Computed values

PET-OMat-S (machine-learned potential) gives VSnO4 (space group No. 30) (remark: without LO-TO splitting) a highest zone-center phonon of 713 cm⁻¹.

GFN1-xTB (tight binding) gives wurtzite InN (space group P63mc) (-3.6% biaxial strain in the (11-20) plane, other dimensions held) (remark: without LO-TO splitting) a highest zone-center phonon of 468 cm⁻¹. Experiment gives InN (F-43m) a highest zone-centre phonon of 457 cm⁻¹ (film, Raman scattering).

GGA-PBEsol predicts that K3TaO8 (space group No. 121) (remark: without LO-TO splitting) has a highest zone-center phonon of 900 cm⁻¹. In the lab, it shows a highest zone-centre phonon of 833 cm⁻¹ (powder, room-temperature Raman).

PET-MAD-S 1.6 (machine-learned potential) gives Hf2ZrNbSi4 (space group No. 25) (remark: without LO-TO splitting) a highest zone-center phonon of 374 cm⁻¹.

GGA-PBEsol gives ordered Ge0.5Si0.5O2 (space group No. 20) (ε_biax = +1% in the (010) plane) (remark: without LO-TO splitting) a highest zone-center phonon of 1093 cm⁻¹.

MACE-MPA-0 (machine-learned potential) predicts that TlLi2CuO2 (space group No. 107) (remark: without LO-TO splitting) has a highest zone-center phonon of 573 cm⁻¹.

PW91 gives trigonal Mg3As2 (remark: without LO-TO splitting) a highest zone-center phonon of 291 cm⁻¹.

PET-OMat-S+D3(BJ) (machine-learned potential) gives BiSbTe3 (space group No. 8) (remark: without LO-TO splitting) a highest zone-center phonon of 155 cm⁻¹. Experiment gives BiSbTe3 (alloy, R-3m) a highest zone-centre phonon of 155.5 cm⁻¹ (Raman).